Computed values

In experiments on PdSi (Pnma), the formation enthalpy is -54 kJ/mol, or -0.28 eV/atom. PET-OMAD-S (machine-learned potential) gives PdSi (palladium monosilicide) (Fm-3m, #225) a formation energy per atom of -0.17 eV atom⁻¹.

PBE+D3(BJ) predicts that As2Sb2Se3Te3 (Cm, #8) has a volume per atom of 26.7 Å3/atom.

MACE-MPA-0+D3(BJ) (machine-learned potential) predicts that PbAl2ZrO6 (P4/mmm) has a polycrystalline shear modulus in the Voigt-Reuss-Hill approximation of 120.4 GPa, an E_VRH of 295.2 GPa, a C11 of 315.7 GPa, a C12 of 130.5 GPa, a C13 of 105.9 GPa and a C33 of 303.3 GPa.

PET-OMat-S (machine-learned potential) predicts that InAlGa2S6 (Cm) (-0.75% uniaxial strain along [010]) has a volume per atom of 20.8 Å3/atom.

DFT (PBEsol) gives a 2D form of SnS (tin monosulfide) (uniaxially strained by +0.8% along a shortest lattice vector) (remark: without LO-TO splitting) a highest phonon wavenumber at q = 0 (without LO–TO splitting) of 298 cm-1.

PBE+D3(BJ) predicts that InGaSeS (P3m1) has a unit-cell edge length a of 3.810 Å, a unit-cell parameter c of 16.11 Å, a volumetric mass density of 4.847 g cm⁻³, an average distance from each atom to its closest neighbor of 2.509 Å, a shortest bond length from In to its first coordination sphere of 2.517 Å and a distance from In to its farthest first-shell neighbor of 2.623 Å.

r2SCAN meta-GGA gives Mg2GeSiN4 (Pc) (at 10 GPa) an ε_s of 7.9.

HSE06@PBE gives thortveitite-type indium disilicate ((001) in-plane biaxial strain of +2%, no out-of-plane cell relaxation) a theoretical bandgap of 4.34 eV.

DFT-LDA predicts that a 2D form of YCI (both in-plane lattice constants changed by +2.4%) has a D(E) averaged from about 0.2 eV below to about 0.2 eV above E_F of 0.290 states/eV per atom, an E(ε) − E(0) of 6.683 meV per atom and a mean in-plane 2D stress (positive = tensile) of 2.325 N/m.

As measured, Ge (Fd-3m) has a shear modulus of 54.8 GPa, a Young's modulus of 128 GPa, a C11 of 128.8 GPa (300 K) and a C44 of 66.8 GPa (single crystal, 298 K). vdW-DF predicts that Ge (germanium) has a polycrystalline shear modulus in the Voigt-Reuss-Hill approximation of 38.29 GPa, an E_VRH of 89.49 GPa, a C11 of 84.18 GPa and a C44 of 45.72 GPa.

DFT-LDA gives Cd4ZnTe5 (Imm2, #44) (remark: doubtful: it includes the strain energy of another functional's geometry) a formation energy per atom of -0.33 eV atom⁻¹.

PBE+D3(BJ) gives InTe (indium monotelluride) (C2/m, #12) (same cell size and shape as InSe) an average distance from each atom to its closest neighbor of 2.765 Å and a ⟨d⟩ from the Te site to its 3 NNs of 2.829 Å.

DFT (PBE) gives Ba2CuS3 (P-6, #174) (same cell size and shape as Ba2CuSe3) a magnetic moment of 0.17 μB/atom.

DFT (PBEsol) gives Zn6S2Se3Te (Cm, #8) (-2.4% uniaxial deformation along [010]) (remark: doubtful) a direction-averaged hole mass m_h (harmonic mean) of 0.460 m_e.

LAK gives Mg4VN4 (P-43m, #215) (ferromagnetic configuration) a theoretical bandgap of 0.00 eV.

PET-OMAD-S (machine-learned potential) predicts that Ge5STe4 (I4/mmm, #139) has a polycrystalline shear modulus in the Voigt-Reuss-Hill approximation of 22.58 GPa, an E_VRH of 59.27 GPa, a C11 of 93.72 GPa, a C12 of 58.26 GPa, a C13 of 6.95 GPa and a C33 of 142.6 GPa.

Experiment gives BaSe (Fm-3m) a volume of 35.94 Å³/atom (diffraction). PET-MAD-S 1.6+D3(BJ) (machine-learned potential) predicts that rock-salt barium selenide has a volume per atom of 36.0 Å3/atom.

r2SCAN meta-GGA predicts that CaBaHfZrO6 (Pm, #6) (+3% axial strain along [100] at fixed cross-section) has an E(ε) − E(0) of 7.720 meV per atom and a stress along the uniaxial loading direction (positive for tension) of 5.720 GPa.

DFT (PBE) gives Fe3NiB4 (Cm) (-1% uniaxial strain along [100]) a distance from Ni to its farthest first-shell neighbor of 2.223 Å and an average lateral strain of 0.308 %.

PW91 gives CaTeO4 (P6222) a conduction-band effective mass of 0.53 m_e.

PBE+D3(BJ) gives Mo3VS7Se (Cm) (at 6 GPa) a distance from Se to its farthest first-shell neighbor of 2.485 Å and a relative change in volume ΔV/V_0 of -8.118 %.

TPSS predicts that PbZnSSe (P-6m2, #187) (remark: doubtful: it includes the strain energy of another functional's geometry) has a formation energy per atom of -0.37 eV atom⁻¹.

r2SCAN meta-GGA gives pyrite-type NiS2 (Pa-3) a D(E) averaged from about 0.4 eV below to about 0.4 eV above E_F of 0.718 states/eV per atom.

DFT-LDA gives La2MnFeO6 (R-3) (+1% uniaxial strain along [0001]) (remark: not the ground state) a D(E) averaged from about 0.2 eV below to about 0.2 eV above E_F of 0.292 states/eV per atom, a degree of spin polarisation around E_F of -100 % and a largest atomic spin magnetic moment of 3.779 Bohr magnetons.